Simulation summary

According to optB86b-vdW, a 2D sheet of SnPtO₄ [#12] (3 layers) has an ionization potential of 7.42 eV.
According to HSE06, a (1 0 0) slab of PuOBr [#129] (10.1 Å film) has an ionization potential of 4.41 eV.
At the r2SCAN level, a (0 0 1) slab of CuWO₄ [#14] (7.9 Å film) (remark: not the ground state) shows an ionization potential of 6.96 eV.
According to WC, a 2D sheet of Sn₂GeS₂Se₄ has an ionization potential of 5.94 eV.
At the HSE12s level, a (1 1 0) slab of SrCaSi [#216] (10.4 Å film) shows an ionization potential of 3.22 eV.
According to PBEsol, a (0 1 0) slab of Cu₂HgGeS₃Te [#8] (4.0 Å film) has an ionization potential of 5.68 eV.
At the TM level, a (112̄0) slab of Na₂SrO₂ [#164] (5.6 Å film) shows an ionization potential of 3.52 eV.
According to PBEsol+D3(BJ), a (0001) slab of Ba₃AlN₃ [#176] (11.1 Å film) has an ionization potential of 2.33 eV.
At the GAM level, a 2D sheet of WTe₂ [#187] (3 layers) shows an ionization potential of 4.43 eV.
At the PBEsol level, a 2D sheet of ordered ZrS₀.₅Se₁.₅ shows an ionization potential of 5.63 eV.
At the r2SCAN level, a (1 1 0) slab of Ba₄SbS₂ [#63] (8.9 Å film) shows an ionization potential of 1.95 eV.
According to vdW-DF2, a (0 1 0) slab of Pb₃CdSnTe₅ [#8] (9.0 Å film) has an ionization potential of 5.10 eV.
At the MGGAC level, a (1 0 0) slab of SrScSb [#129] (9.0 Å film) shows an ionization potential of 3.45 eV.
At the r2SCAN level, a (0 1 0) slab of MgAgInSe₃ [#8] (4.2 Å film) shows an ionization potential of 5.89 eV.
At the PBEsol level, a (0 0 1) slab of Pb₂CdS₃ [#63] (5.8 Å film) shows an ionization potential of 4.60 eV.
According to LDA, a sheet of Ge4Se3Te [P21/m] (1 layer) (remark: doubtful: it relaxed to a cell whose proportions differ from the given one's by over 8%) has an ionization potential of 4.34 eV.
According to PBEsol, the (11-20) surface of SrZn2P2 [P-3m1] (4.0 Å film) has an ionization potential of 4.15 eV. When SrZn2P2 (P-3m1) is measured, the ionisation energy is 5 eV (powder, photoelectron yield spectroscopy).
According to HSE06, neutral v_Ga in a sheet of GaBNP (32-atom cell) (remark: doubtful) has an ionization potential of 5.85 eV.
According to TM, a 2D sheet of Sn₂TeS₆ [#162] (2 layers) has an ionization potential of 6.00 eV.
At the HSE06 level, a (112̄0) slab of Ga₃B₂NP₄ [#160] (6.9 Å film) shows an ionization potential of 5.71 eV.
According to HSEsol, a (1 0 0) slab of BaHAt [#129] (7.1 Å film) has an ionization potential of 5.22 eV.
According to HSE06, a (001) slab of Rb₂HgGeSe₄ (about 14 Å thick (on the ordered crystal's own axes), with Te for the outermost Se) (remark: doubtful: the cells may differ in a second way, such as a distortion that only some of them made, so their differences needn't come from the stated change) has an ionization potential of 4.79 eV.
According to PBEsol, the (100) surface of Hg3Zn2Te5 [Imm2] (8.9 Å film) has an ionization potential of 5.00 eV.
According to r2SCAN, a (0 0 1) slab of FeSeS [#198] (11.0 Å film) has an ionization potential of 5.16 eV.